Pt3TeSSe4 in Cm (at 1 GPa) was studied in LDA, where its V/N equals 19.9 Å³/atom. Within r²SCAN+D3(BJ), ReSSe in R3m, rhombohedral is found to have a V/N of 18.7 Å³/atom. Within MACE-MPA-0 (machine-learned potential), Pb4Zn4S3Te5 in P3m1 is found to have a V/N of 33.3 Å³/atom. Within PET-MAD-S 1.6 (machine-learned potential), Cd2SnMgO4 in Pmm2, orthorhombic ((001)-plane biaxial strain: -0.8%) is found to have a V/N of 15.5 Å³/atom. Within MACE-MPA-0 (machine-learned potential), ZrAl in R-3m, rhombohedral is found to have a V/N of 19.8 Å³/atom. Within PBE, W4Hf3Si5 in Cm, monoclinic ((001)-plane biaxial strain: +0.75%) is found to have a V/N of 16.9 Å³/atom. ZnSiO3 (zinc metasilicate) in Imm2, orthorhombic was studied in PBEsol, where its V/N equals 8.8 Å³/atom. Experiment gives ZnSiO3 (C2/c) a volume of 11.05 Å³/atom (diffraction). In in Fm-3m was studied in LDA, where its V/N equals 24.8 Å³/atom. Experiment gives In (I4/mmm) a volume of 26.14 Å³/atom (diffraction). HfSiO4 in I41/amd was studied in PW91, where its V/N equals 11.0 Å³/atom. As measured, it has a volume of 10.73 Å³/atom (diffraction). Within r2SCAN, In4AlSbAs4 in Cm, monoclinic is found to have a V/N of 28.6 Å³/atom. YTiAl2O6 in R3 was studied in PBEsol, where its V/N equals 10.2 Å³/atom. cubic perovskite strontium hafnate was studied in PBEsol, where its V/N equals 13.9 Å³/atom. Within r2SCAN, Sr2HfTiO6 in Pmm2, orthorhombic is found to have a V/N of 13.0 Å³/atom. Within SevenNet-l3i5 (machine-learned potential), Sn4Ge3Si5 in Cm, monoclinic ((100)-plane biaxial strain: +1%) is found to have a V/N of 27.6 Å³/atom. Within MACE-MPA-0 (machine-learned potential), Cd2ZnTe3 in I-4m2, tetragonal is found to have a V/N of 34.3 Å³/atom. Within PBEsol, TaZn2 in Cmmm, orthorhombic (-0.8% [001] uniaxial strain) is found to have a V/N of 15.0 Å³/atom. TaSbO5 in I4mm, tetragonal (5 GPa) was studied in PET-OMat-S (machine-learned potential), where its V/N equals 18.1 Å³/atom. BiSi2NbO8 in I-4m2, tetragonal (+0.75% [001] uniaxial strain) was studied in PET-OMat-S (machine-learned potential), where its V/N equals 12.0 Å³/atom. Within MACE-MPA-0 (machine-learned potential), Li2SiO3 (lithium metasilicate) in Cmc21, orthorhombic is found to have a V/N of 10.2 Å³/atom. As measured, Li2SiO3 (Cmc21) has a volume of 9.84 Å³/atom (diffraction). HfMoO5 in C2/m, monoclinic (Cm site ordering, fraction of unlike pairs = 86%) was studied in r2SCAN, where its V/N equals 14.3 Å³/atom. α-AlF3 in R-3c was studied in PET-OMAD-S (machine-learned potential), where its V/N equals 11.2 Å³/atom. Experiment gives it a volume of 10.92 Å³/atom (diffraction). Within r2SCAN, NbWSi4 in C2/m, monoclinic is found to have a V/N of 14.0 Å³/atom. Hf4ZrC4P in R3m, rhombohedral was studied in PBE, where its V/N equals 13.7 Å³/atom. Mn2CoO3 in Immm, orthorhombic ((001)-plane biaxial strain: -2.4%) was studied in rigid-ion Morse (force field), where its V/N equals 10.2 Å³/atom.